Computed values

rhombohedral Mn3 Ni2 O8 (R-3m, rhombohedral) / r2SCAN+U / cell volume per atom 11 Å³/atom
orthorhombic Ba1 Hg2 O3 (Immm, orthorhombic) / r²SCAN / cell volume per atom 17 Å³/atom
monoclinic C2 Mo2 Ti1 (C2/c, monoclinic) / r²SCAN / cell volume per atom 12 Å³/atom
orthorhombic Ge4 Ni7 (Imm2, orthorhombic) / r²SCAN / cell volume per atom 12 Å³/atom
tetragonal Al3 Cu1 Sb2 Se2 (P-4m2, tetragonal) / r²SCAN / cell volume per atom 25 Å³/atom
rhombohedral Cd1 Ga1 P1 S1 (R3m, rhombohedral) / r²SCAN / cell volume per atom 22 Å³/atom
huebnerite manganese tungstate / r²SCAN / cell volume per atom 11 Å³/atom [measured: volume = 11.50 Å³/atom (diffraction)]
Sc6GeSe5 (C2/m) / r²SCAN / cell volume per atom 21 Å³/atom
TlScS2 (P63/mmc) / r²SCAN / cell volume per atom 23 Å³/atom
CaCuO2 (P4/mmm) / r²SCAN / cell volume per atom 12 Å³/atom
orthorhombic I3 Sr1 Tl1 (Cmcm, orthorhombic) / rev-vdW-DF2 / cell volume per atom 42 Å³/atom
tetragonal Au2 Ba1 S2 (I4_1/amd, tetragonal) / r2SCAN+rVV10 / cell volume per atom 26 Å³/atom [measured: volume = 26.10 Å³/atom (293 K, diffraction)]
monoclinic In2 Se3 Zr1 (P2_1/m, monoclinic) / r2SCAN+rVV10 / cell volume per atom 27 Å³/atom
orthorhombic Al7 Er1 Fe5 (Imm2, orthorhombic) / r²SCAN / cell volume per atom 14 Å³/atom
tetragonal Ba4 O12 Ti3 Zr1 (I4mm, tetragonal) / r²SCAN / cell volume per atom 13 Å³/atom
rhombohedral Hg8 Pr3 (R-3m, rhombohedral) / r²SCAN / cell volume per atom 25 Å³/atom
HfTaAs (Pnma) / r²SCAN / cell volume per atom 18 Å³/atom
rhombohedral F12 Pd4 Rb3 (R-3m, rhombohedral) / r²SCAN / cell volume per atom 16 Å³/atom
cubic B6 O13 Zn4 (I-43m, cubic) / r²SCAN / cell volume per atom 9 Å³/atom [measured: volume = 9.07 Å³/atom (120 K, diffraction)]
Sc3RhSi3 (Pnma) / r²SCAN / cell volume per atom 17 Å³/atom
trigonal Cd3 Se2 Te1 (P3m1, trigonal) / r2SCAN+rVV10 / cell volume per atom 30 Å³/atom
hexagonal B4 Y1 Zr1 (P6/mmm, hexagonal) / r²SCAN / cell volume per atom 11 Å³/atom
TlTbCl4 (C2/c) / r2SCAN+rVV10 / cell volume per atom 32 Å³/atom
tetragonal Ge2 O6 Ti1 (P4_2/mnm, tetragonal) / r²SCAN / cell volume per atom 10 Å³/atom
monoclinic Hg1 P1 Sb1 (C2, monoclinic) / r2SCAN+rVV10 / cell volume per atom 26 Å³/atom
rhombohedral C1 Cs3 F1 O3 (R-3c, rhombohedral) / r²SCAN / cell volume per atom 23 Å³/atom
tetragonal Pt7 Sb2 Y1 (I4/mmm, tetragonal) / r²SCAN / cell volume per atom 19 Å³/atom
cubic La1 Na3 O3 (Pm-3m, cubic) / r²SCAN / cell volume per atom 16 Å³/atom
monoclinic Bi1 S2 Sc1 (C2/c, monoclinic) / r2SCAN+rVV10 / cell volume per atom 24 Å³/atom
cubic La4 Ru3 (I-43d, cubic) / r²SCAN / cell volume per atom 25 Å³/atom
cubic O6 Pr3 Tl1 (Ia-3, cubic) / r²SCAN / cell volume per atom 17 Å³/atom
tetragonal Ag2 S4 Si1 Sr1 (I-42m, tetragonal) / r²SCAN / cell volume per atom 22 Å³/atom